First-principles data

1. FeMnGdO5 (Pbam): DFT-r2SCAN bulk modulus K 184 GPa
2. delta-GaSe (P63mc): DFT-HSE06 computed minimum vertical gap between the valence and conduction bands 1.86 eV [measured: GaSe (P63mc): band gap 3.5 eV (film, 1 layer, 77 K, scanning tunnelling spectroscopy)]
3. Ni2(PO4)F (P21/c): r2SCAN+U formation energy per atom -2.05 eV atom⁻¹
4. Hf3ScNi3TlTe8 (P3m1): DFT-r2SCAN ρ_calc 6.55 g/cm3, energy relative to competing phases 54 meV/atom, cohesive energy 4.42 eV atom⁻¹